InVO4 in Cmcm / rev-vdW-DF2 / enthalpy of formation -2.17 eV/atom
Ba6Al4(B6O13)(B6O14)(BO3)2 in P-1 / BEEF-vdW / enthalpy of formation -2.77 eV/atom
EuVO4 in I41/amd / DFT (PBE) / lattice parameter along the a axis 7.346 Å / lattice parameter c 6.414 Å; vs experiment: a = 7.19, c = 6.33 Å (ZrSiO4 type)
chalcopyrite AgGaSe2 in I-42d, on the r2SCAN structure / DD-r²SCANH with spin-orbit coupling / calculated smallest direct gap 1.53 eV; vs experiment: band gap = 1.7 eV (optical absorption edge)
Co2Si in Pnma / DFT (r2SCAN) / enthalpy of formation -0.32 eV/atom; vs experiment: formation enthalpy = -27.6 kcal/mol (298 K, listed as formation energy)
monticellite (CaMgSiO4) / RPBE / modulus of elasticity in shear (isotropic) 50.5 GPa / Young's modulus (isotropic average) 127 GPa / effective isotropic Poisson ratio 0.263 / C11 132 GPa / C12 62.9 GPa / C13 46.8 GPa; vs experiment: shear modulus = 55.2 GPa (monticellite (olivine), single crystal, 298 K, isotropic average)
Cr23C6 in Fm-3m / PBE+D3 / Cr spin magnetic moment m_s 0.00 μ_B
B2 CsBr / r²SCAN0 / calculated smallest direct gap 6.77 eV; vs experiment: band gap = 7.3 eV